Formula	Space group	System	Method	Volume [Å³ per atom]	expt.
Na2S	P63/mmc	-	PBEsol	20.5	Na2S (Fm-3m): volume = 23.39 Å³/atom (diffraction)
Cu3Au-type TiPt3	-	-	SevenNet-0 (machine-learned potential)	15.4	volume = 14.80 Å³/atom (diffraction)
ordered NiP0.5As0.5	Amm2	(001)-plane biaxial strain: -0.5%	PET-MAD-S 1.6 (machine-learned potential)	13.1	-
Pt3Au	Pm-3m	-	LDA	15.1	-
ZnMn4O8	R-3m	-	SevenNet-l3i5 (machine-learned potential)	12.0	-
CdZnSeTe	R3m	-	PBEsol	28.0	-
ZnSiO3	C2/m	+3% uniaxial deformation along [010]	PET-MAD-S 1.6+D3(BJ) (machine-learned potential)	9.5	unstrained ZnSiO3 (C2/c): volume = 11.05 Å³/atom (diffraction)
In2ScAlN4	Cm	-1% uniaxial strain along [100]	PBE	14.2	-
YTlOSe	Pmm2	(010)-plane biaxial strain: +1.6%	PBEsol	28.2	-
Zn2SO4	P2/c	(001)-plane biaxial strain: -0.75%	PBE+D3(BJ)	14.0	-
Sc2YAl2N5	R-3m	-	PBEsol	10.6	-
CsLaNF	R3m	-3% uniaxial strain along [11-20]	PBE	22.8	-
In3GaP4	P-43m	-	PBE	24.9	-
Pd2NiPtGe4	Pm	(100)-plane biaxial strain: -1.5%	SevenNet-l3i5 (machine-learned potential)	15.8	-
HfWO5	I4mm	-	PBEsol	19.2	-
TaWS3Se	P3m1	+2% biaxial strain in the (0001) plane	PBE+D3(BJ)	19.4	-